Calculated properties

tetragonal WTa [P4/nmm, #129] was studied in r2SCAN meta-GGA, where its D(E) averaged from about 0.4 eV below to about 0.4 eV above E_F equals 0.698 states/eV per atom.

Within r2SCAN meta-GGA, monoclinic Sc5SiSe5 [C2/m, #12] is found to have a D(E) averaged from about 0.4 eV below to about 0.4 eV above E_F of 0.240 states/eV per atom.

Within LAK, a neutral N interstitial in rock-salt ScN [Fm-3m] (32-atom cell) (remark: doubtful: a missing or small moment may come from starting with too little spin, or none) is found to have a D(E) averaged from about 0.4 eV below to about 0.4 eV above E_F of 0.152 states/eV per atom.

A neutral interstitial H atom in monoclinic Ti3Zr5N8 [P2/m, #10] (32-atom simulation cell) was studied in r2SCAN meta-GGA, where its D(E) averaged from about 0.4 eV below to about 0.4 eV above E_F equals 0.363 states/eV per atom.

Within HSE12s+SOC, Br substituting for S (site 2 of 7) in Ta3WS7Se [Cm] (1 in 21) is found to have a D(E) averaged from about 0.4 eV below to about 0.4 eV above E_F of 0.393 states/eV per atom.

Within GGA-PBEsol, a sheet of MnNiS4 is found to have a D(E) averaged from about 0.4 eV below to about 0.4 eV above E_F of 0.360 states/eV per atom, a spin polarization ratio near the Fermi energy of -20.11 % and a max. atomic spin moment m_s of 2.579 μ_B.

Within HSE06 hybrid DFT, a neutral As-on-P antisite in La8As3P3N [R-3m] (30-atom cell) is found to have a D(E) averaged from about 0.4 eV below to about 0.4 eV above E_F of 0.489 states/eV per atom.

Within HSE06 hybrid DFT, Mg substituting for In in Hf5NbIn2 [C2/m] (1 in 8) is found to have a D(E) averaged from about 0.4 eV below to about 0.4 eV above E_F of 0.601 states/eV per atom.

Within r2SCAN meta-GGA, a neutral Pt-on-Sn antisite in tetragonal SnAlPt5 [P4/mmm, #123] (28-atom simulation cell) is found to have a D(E) averaged from about 0.4 eV below to about 0.4 eV above E_F of 0.611 states/eV per atom.

A neutral Ag-on-Bi antisite (site 2 of 2) in rhombohedral Bi2AgPtO6 [R3, #146] (30-atom simulation cell) was studied in GGA-PBEsol (remark: doubtful: the average over energy may be far from the value at the Fermi level itself, and can even change the other way), where its D(E) averaged from about 0.4 eV below to about 0.4 eV above E_F equals 0.355 states/eV per atom.

Within r2SCAN meta-GGA, monoclinic PtNi [C2/m, #12] is found to have a D(E) averaged from about 0.4 eV below to about 0.4 eV above E_F of 1.055 states/eV per atom, a spin polarization ratio near the Fermi energy of -56.27 % and a max. atomic spin moment m_s of 0.939 μ_B. In the lab, Ni0.5Pt0.5 (alloy, Fm-3m) shows an ordered moment of 0.28 μB (for Ni, magnetic diffuse neutron scattering).

Within GFN1-xTB (tight binding), a neutral B vacancy (next to 2 N) in B3NPAs [Cm] (24-atom cell) is found to have a D(E) averaged from about 0.4 eV below to about 0.4 eV above E_F of 0.217 states/eV per atom.

monoclinic InAl2Sn3Ba6 [Cm, #8] was studied in MVS, where its D(E) averaged from about 0.4 eV below to about 0.4 eV above E_F equals 0.606 states/eV per atom.

Within mBEEF, α-PdTi is found to have a D(E) averaged from about 0.4 eV below to about 0.4 eV above E_F of 1.039 states/eV per atom.

Within HSE06 hybrid DFT, tetragonal Al3Ga4CuLa2 [P-4m2, #115] (remark: doubtful: the average over energy may be far from the value at the Fermi level itself, and can even change the other way) is found to have a D(E) averaged from about 0.4 eV below to about 0.4 eV above E_F of 0.235 states/eV per atom.

Within HSE06 hybrid DFT, a neutral C-on-Ni antisite in ScCo2NiC [P4/mmm] (30-atom cell) is found to have a D(E) averaged from about 0.4 eV below to about 0.4 eV above E_F of 0.350 states/eV per atom.

A neutral Au-on-Zr antisite in A15 AuZr3 (32-atom simulation cell) was studied in r2SCAN meta-GGA, where its D(E) averaged from about 0.4 eV below to about 0.4 eV above E_F equals 0.882 states/eV per atom.

A neutral vacancy on the Zn sublattice in tetragonal GaZn2AgO4 [I-42m, #121] (32-atom simulation cell) was studied in GGA-PBEsol, where its D(E) averaged from about 0.4 eV below to about 0.4 eV above E_F equals 0.286 states/eV per atom.

Within HSEsol, substitutional Nb on the Ti site (site 2 of 3) in trigonal Al2TaTi3C2 [P3m1, #156] (site fraction 1/12) is found to have a D(E) averaged from about 0.4 eV below to about 0.4 eV above E_F of 0.241 states/eV per atom.

A neutral vacancy on the N sublattice (site 4 of 7) in monoclinic Nb2Zr4HfN7 [Cm, #8] (42-atom simulation cell) was studied in r2SCAN+SOC, where its D(E) averaged from about 0.4 eV below to about 0.4 eV above E_F equals 0.328 states/eV per atom.

Within GGA-PBEsol, a neutral Mo-on-Se antisite in trigonal MoNbSeTe3 [P3m1, #156] (24-atom simulation cell) is found to have a D(E) averaged from about 0.4 eV below to about 0.4 eV above E_F of 0.263 states/eV per atom, a net spin magnetisation per cell of 0.000 μ_B and a max. atomic spin moment m_s of 0.000 μ_B.

A neutral Tl vacancy in LiTl2TiCl6 [R-3] (40-atom cell) was studied in GGA-PBEsol, where its D(E) averaged from about 0.4 eV below to about 0.4 eV above E_F equals 0.413 states/eV per atom, its spin polarization ratio near the Fermi energy equals 90.26 %, its net spin magnetisation per cell equals 3 μ_B and its max. atomic spin moment m_s equals 0.642 μ_B.

Within r2SCAN meta-GGA, substitutional Ag on the Ti site in monoclinic MoTiHfSi6 [P2, #3] (site fraction 1/4) is found to have a D(E) averaged from about 0.4 eV below to about 0.4 eV above E_F of 0.297 states/eV per atom.

rhombohedral TiCaSb2 [R-3m, #166] was studied in r2SCAN+SOC, where its D(E) averaged from about 0.4 eV below to about 0.4 eV above E_F equals 0.418 states/eV per atom.

Substitutional Pb on the Mg site in trigonal Cu2MgCa2 [P-3m1, #164] (site fraction 1/6) was studied in HSE06 hybrid DFT, where its D(E) averaged from about 0.4 eV below to about 0.4 eV above E_F equals 0.548 states/eV per atom.

Within LAK, rhombohedral Al2PSb [R-3m, #166] is found to have a D(E) averaged from about 0.4 eV below to about 0.4 eV above E_F of 0.311 states/eV per atom.

Within r2SCAN meta-GGA, a neutral vacancy on the Fe sublattice in tetragonal GaCoFe [I4mm, #107] (27-atom simulation cell) is found to have a D(E) averaged from about 0.4 eV below to about 0.4 eV above E_F of 0.577 states/eV per atom, a spin polarization ratio near the Fermi energy of -50.43 %, a net spin magnetisation per cell of 36.56 μ_B and a max. atomic spin moment m_s of 2.889 μ_B.

A neutral N interstitial in Co2PtNi [P4/mmm] (32-atom cell) was studied in r2SCAN+rVV10, where its D(E) averaged from about 0.4 eV below to about 0.4 eV above E_F equals 0.753 states/eV per atom, its spin polarization ratio near the Fermi energy equals -62.40 %, its net spin magnetisation per cell equals 40.26 μ_B and its max. atomic spin moment m_s equals 2.106 μ_B.

Within GGA-PBEsol, In substituting for Zn in MgZnRhO4 [Imma] (1 in 4) is found to have a D(E) averaged from about 0.4 eV below to about 0.4 eV above E_F of 0.539 states/eV per atom, a spin polarization ratio near the Fermi energy of -3.89 %, a net spin magnetisation per cell of 0.383 μ_B and a max. atomic spin moment m_s of 0.170 μ_B.

A neutral Al-on-Co antisite in hexagonal Al3Co [P6_3/mmc, #194] (32-atom simulation cell) was studied in GGA-PBEsol, where its D(E) averaged from about 0.4 eV below to about 0.4 eV above E_F equals 0.342 states/eV per atom.

Within vdW-DF, PtAu2Zn [I-4m2] is found to have a D(E) averaged from about 0.4 eV below to about 0.4 eV above E_F of 0.252 states/eV per atom.

Within GGA-PBEsol, substitutional Zr on the Hf site (14-fold site) in hexagonal Ga2NiHf6 [P-62m, #189] (Zr doping level: 8.33%) (remark: doubtful: the cells may differ in a second way, such as a distortion that only some of them made, so their differences needn't come from the stated change) is found to have a D(E) averaged from about 0.4 eV below to about 0.4 eV above E_F of 0.928 states/eV per atom.